DFT results

Task: estimate the optB88-vdW result for SrCu$_2$O$_3$ in Cmmm, #65.
Answer: density of states within about 0.2 eV of the Fermi energy 0.315 states/eV per atom

Q: What does PBEsol give for Fe$_3$Co$_2$Pd in P-3m1, #164?
A: The heat of formation is 0.1 eV per atom.

Q: What does LDA give for Hf$_2$Co$_{12}$P$_7$ in P-6, #174 (spins alternating (0001) planes)?
A: The density of states within about 0.4 eV of the Fermi energy is 0.786 states/eV per atom, the electron spin polarization in an energy window around E$_F$ is -12.27 % and the max. atomic spin moment m$_s$ is 0.528 μ_B.

Q: What does PBEsol give for L12 MnPt3 in Pm-3m?
A: The net spin moment is 1.1 μB per atom.
Measurements on it find a saturation moment per atom of 1.01 μB (Cu3Au type, 0 K, ordered state).

Task: estimate the SevenNet-l3i5 (machine-learned potential) result for CdCu$_3$O$_4$ in P3m1, #156 (remark: doubtful: it relaxed to a cell whose proportions differ from the given one's by over 8%).
Answer: volume per atom 13 A^3/atom

Q: What does r2SCAN give for HfWV$_2$S$_8$ in P2/m, #10?
A: The calculated energy gap is 0.0 eV.

Task: estimate the WC result for AgOsCa2O6 in Fm-3m.
Answer: density of states within about 0.2 eV of the Fermi energy 0.764 states/eV per atom, electron spin polarization in an energy window around E$_F$ 55.96 % and max. atomic spin moment m$_s$ 0.670 μ_B

Q: What does r2SCAN give for Sc$_2$Os$_2$O$_7$ in Fd-3m, #227?
A: The volume per atom is 11 A^3/atom.

Task: estimate the PBE+U result for MgNi$_2$O$_3$ in P-3m1, #164 (-3% biaxial strain in the (0001) plane).
Answer: directional harmonic mean hole mass ⟨1/m$_h$*⟩⁻¹ 1.084 m_e and max. atomic spin moment m$_s$ 1.761 μ_B

Q: What does PBE give for Co3NiSi8 in Cmmm (+2% biaxial strain in the (010) plane)?
A: The lattice constant a is 7.736 angstrom, the lattice constant b is 10.51 angstrom, the unit-cell parameter c is 3.872 angstrom, the mass density is 4.857 g cm⁻³, the nearest-neighbor distance averaged over all atoms is 2.326 angstrom and the shortest center-to-vertex distance in the Si coordination polyhedron is 2.320 angstrom.

Task: estimate the MACE-MPA-0 (machine-learned potential) result for InScMn$_2$O$_6$ in P-3m1, #164.
Answer: bulk modulus 162 GPa

Task: estimate the r2SCAN+rVV10 result for high quartz (SiO$_2$) (remark: doubtful).
Answer: directional harmonic mean hole mass ⟨1/m$_h$*⟩⁻¹ 2.971 m_e

Task: estimate the GW (G0W0 from PBE) result for KAgAlF$_5$ in Pmmm, #47 (+3.38% shear strain between [001] and [100]).
Answer: calculated E$_g$ (direct) 7.003 eV

Task: estimate the SevenNet-l3i5 (machine-learned potential) result for PNbS$_4$ in I-4, #82 (-2% biaxial strain in the (001) plane).
Answer: volume per atom 27 A^3/atom

Q: What does r2SCAN give for CdS in P6$_3$mc, #186 (on the lattice of CdSe)?
A: The calculated E$_g$ (direct) is 1.289 eV.
As measured, unstrained CdS (hexagonal, P63mc) has a band gap of 2.42 eV.

Task: estimate the r2SCAN result for NiGe in Pm-3m, #221 (remark: without LO-TO splitting).
Answer: highest-frequency Γ mode without LO–TO splitting 140 1/cm

Q: What does PBEsol give for CsCl-type RbI in Pm-3m, #221?
A: The volume per atom is 41 A^3/atom.
In the lab, RbI (Fm-3m) shows a volume of 49.21 Å³/atom (diffraction).

Q: What does GFN1-xTB (tight binding) give for Al$_2$PAs in R-3m, #166?
A: The frequency of the lowest Γ-point optical mode (negative values denote imaginary frequencies) is 156.8 1/cm.

Task: estimate the PBE result for hexagonal CdTe (remark: doubtful).
Answer: ⟨ε$_∞$⟩ 9.046 and directionally averaged long-wavelength refractive index 3.008
Experimentally, CdTe (F-43m) has a refractive index of 2.74 (at 1550 nm). Experimentally, CdTe (zincblende, F-43m) has an electronic permittivity of 7.2 (300 K).

Task: estimate the LAK result for rhombohedral V$_2$O$_3$.
Answer: density of states within about 0.2 eV of the Fermi energy 0.344 states/eV per atom and max. atomic spin moment m$_s$ 1.661 μ_B
Experimentally, it has an ordered moment of 1.2 μB (for V).

Q: What does PBEsol give for InGaZnO$_4$ in R3m, #160 (-3.6% uniaxial strain along [0001], other dimensions held) (remark: doubtful: the differences between the cells may be largely numerical noise or rounding)?
A: The directional harmonic mean hole mass ⟨1/m$_h$*⟩⁻¹ is 1.081 m_e.

Q: What does BLYP give for BaSrZr$_2$O$_6$ in Imm2, #44?
A: The CBM effective mass is 0.66 m_e.

Task: estimate the r2SCAN result for La$_3$Zr$_3$In$_2$C$_2$ in P-4m2, #115.
Answer: density of states within about 0.2 eV of the Fermi energy 0.522 states/eV per atom

Task: estimate the PBEsol result for rhombohedral Ca2LaRuO6 in R-3, No. 148 (remark: not the ground state).
Answer: CBM effective mass 0.85 m_e

Q: What does PBE give for FeMnCuNi in Pmmm, #47 (remark: not the ground state)?
A: The density of states within about 0.2 eV of the Fermi energy is 0.926 states/eV per atom, the mean Fermi speed is 3.179 10⁵ m/s, the electron spin polarization in an energy window around E$_F$ is -19.38 % and the max. atomic spin moment m$_s$ is 3.101 μ_B.

Q: What does PBE give for HgGeNAs in P3m1, #156?
A: The heat of formation is 0.4 eV per atom.

Task: estimate the HSE06@PBE result for InGaAlP3 in Imm2 (+3% biaxial strain in the (001) plane).
Answer: calculated E$_g$ (direct) 1.959 eV

Task: estimate the PBEsol result for SnSiO$_4$ in P2$_1$, #4 (+0.5% biaxial strain in the (010) plane).
Answer: distance from Sn to its farthest first-shell neighbor 2.178 angstrom and strain perpendicular to the (010) plane -0.129 %

Q: What does PET-MAD-S 1.6 (machine-learned potential) give for AgCu$_2$In in P3m1, #156?
A: The frequency of the lowest Γ-point optical mode (negative values denote imaginary frequencies) is 12.64 1/cm.

Q: What does PBE give for YGa2N3 in P-3m1?
A: The bulk modulus is 176 GPa.

Task: estimate the PBE result for Al3B5C in Amm2 (-3% biaxial strain in the (001) plane).
Answer: density of states within about 0.2 eV of the Fermi energy 0.164 states/eV per atom, strain-induced change in total energy 21.88 meV/atom and half-trace of the in-plane stress tensor (compression negative) -13.87 GPa

Q: What does PBE+D3(BJ) give for Sn$_2$Re$_2$S$_7$Se in Pm, #6?
A: The heat of formation is -0.3 eV per atom.